{"formula": "chalcopyrite magnesium germanium arsenide", "case": "(1 1 0) slab, 4.2 Å thick film", "xc": "DFT (r2SCAN)", "EA [eV]": 4.3}
{"formula": "ordered In0.5Al0.5S0.5Se0.5", "case": "2D slab", "xc": "PBE0@PBE", "remark": "doubtful", "EA [eV]": 2.9}
{"formula": "rhombohedral SnZnSeTe", "sg": "No. 160", "case": "(11-20) slab, 8.1 Å thick film", "xc": "DFT (PBEsol)", "EA [eV]": 3.7}
{"formula": "rhombohedral ordered In0.5Ga0.5P0.5As0.5", "sg": "No. 160", "case": "(11-20) slab, 6.1 Å thick film", "xc": "PW91", "EA [eV]": 4.5}
{"formula": "InSe", "sg": "Pnnm", "case": "(001) surface, 8.3 Å film", "xc": "PBEsol+D3(BJ)", "EA [eV]": 4.2, "lab value": "InSe (layered, R3m): electron affinity = 4.45 eV (few layers)"}
{"formula": "rhombohedral ordered AlP0.5As0.5", "sg": "No. 160", "case": "(11-20) slab, 11.8 Å thick film", "xc": "rSCAN", "EA [eV]": 4.5}
{"formula": "monoclinic Ga2Al2GeO8", "sg": "No. 12", "case": "(0 0 1) slab, 22.9 Å thick film", "xc": "DFT (PBEsol)", "EA [eV]": 5.3}
{"formula": "sylvite (potassium chloride)", "case": "(0 0 1) slab, 18.7 Å thick film", "xc": "PBE0@PBE", "EA [eV]": 0.6, "lab value": "KCl (Fm-3m): electron affinity = 0.4 eV"}
{"formula": "hexagonal NaSnN", "sg": "No. 186", "case": "(11-20) slab, 10.0 Å thick film", "xc": "r²SCAN+D3(BJ)", "EA [eV]": 2.7}
{"formula": "B2NP", "sg": "R3m", "case": "(11-20) surface, 7.2 Å film", "xc": "hybrid DFT (HSE06)", "EA [eV]": 4.4}
{"formula": "titania-II", "case": "(0 0 1) slab, 12.2 Å thick film", "xc": "DFT (PBE)", "EA [eV]": 4.4, "lab value": "TiO2 (phase not stated): electron affinity = 4 eV"}
{"formula": "3C-silicon carbide", "case": "(1 1 0) slab, slab thickness 15.5 Å, H-passivated", "xc": "DFT (LDA)", "EA [eV]": 3.3}
{"formula": "LiMgAs", "sg": "F-43m", "case": "(110) surface, 8.8 Å film", "xc": "DFT (PBE)", "EA [eV]": 3.1}
{"formula": "α-quartz silicon dioxide", "sg": "No. 154", "case": "(0001) slab, 10.9 Å thick film", "xc": "HSE06@PBE", "EA [eV]": 4.0, "lab value": "SiO2 (amorphous): electron affinity = 0.9 eV (300 K, approximate)"}
{"formula": "rhombohedral Si2CGe", "sg": "No. 160", "case": "(11-20) slab, 3.4 Å thick film", "xc": "DFT (PBEsol)", "EA [eV]": 4.2}
{"formula": "monoclinic HfO2", "sg": "P21/c", "case": "(001) surface, 7.8 Å film", "xc": "PW91", "EA [eV]": 2.8, "lab value": "HfO2 (phase not stated): electron affinity = 2.5 eV"}
{"formula": "yellow thallium(I) iodide", "case": "2D slab, layer count 1", "xc": "DFT (LDA)", "EA [eV]": 2.9, "lab value": "TlI (Cmcm): electron affinity = 3 eV (p-type)"}
{"formula": "2H-cuprous aluminate", "sg": "No. 194", "case": "(11-20) slab, 7.1 Å thick film", "xc": "WC", "EA [eV]": 3.3}
{"formula": "aluminum nitride", "case": "(10-10)-oriented film, thickness of about 14 Å, with substitution of the outermost Al by In", "xc": "PBE+D3", "EA [eV]": 3.9}
{"formula": "FeCl3", "case": "Zr substituting for Fe in a sheet, 1 in 8", "xc": "hybrid DFT (HSE06)", "EA [eV]": 5.9}
{"formula": "SnPtSeS3", "case": "2D slab", "xc": "DFT (r2SCAN)", "remark": "doubtful", "EA [eV]": 4.7}
{"formula": "alpha-PbF2", "sg": "Pnma", "case": "(001) surface, 7.6 Å film", "xc": "DFT (PBEsol)", "EA [eV]": 2.1}
{"formula": "Ge3Si2C", "sg": "Imm2", "case": "(100) surface, 9.1 Å film", "xc": "revPBE", "EA [eV]": 4.7}
{"formula": "tetragonal ordered Sn0.5Si0.5O2", "sg": "No. 113", "case": "(1 0 0) slab, 9.1 Å thick film", "xc": "PBEsol+D3(BJ)", "EA [eV]": 5.3}
{"formula": "BAs", "case": "O substituting for As in a sheet, 1 in 16", "xc": "hybrid DFT (HSE06)", "remark": "doubtful: the run may have ended in a false, metastable or unconverged electronic or spin state", "EA [eV]": 3.9}
{"formula": "orthorhombic Ge2N2O", "sg": "No. 36", "case": "(0 1 0) slab, 8.8 Å thick film", "xc": "WC", "EA [eV]": 4.8}
{"formula": "sphalerite-type cadmium telluride", "case": "(1 1 0) slab, 11.7 Å thick film", "xc": "PW91", "EA [eV]": 4.0, "lab value": "CdTe (zinc blende, F-43m): electron affinity = 4.28 eV (300 K)"}
{"formula": "hexagonal ordered Sn0.25Si0.25Ge0.5", "sg": "No. 186", "case": "(10-10) slab, slab thickness 3.6 Å, H-passivated", "xc": "DFT (PBE)", "EA [eV]": 3.6}
{"formula": "MgZn2O3", "case": "(010)-oriented film, ~15 Å thick ({110} of the parent cubic lattice)", "xc": "DFT (PBE)", "EA [eV]": 4.5}
{"formula": "monoclinic magnesium metagermanate", "sg": "No. 12", "case": "(1 0 0) slab, 12.4 Å thick film", "xc": "RPBE", "EA [eV]": 5.1}
{"formula": "orthorhombic CdBiS2Cl", "sg": "No. 62", "case": "(0 0 1) slab, 6.3 Å thick film", "xc": "DFT (PBEsol)", "EA [eV]": 4.4}
{"formula": "monoclinic W3S5Te", "sg": "No. 8", "case": "2D slab, layer count 1", "xc": "HSE06@PBE", "remark": "doubtful", "EA [eV]": 3.0}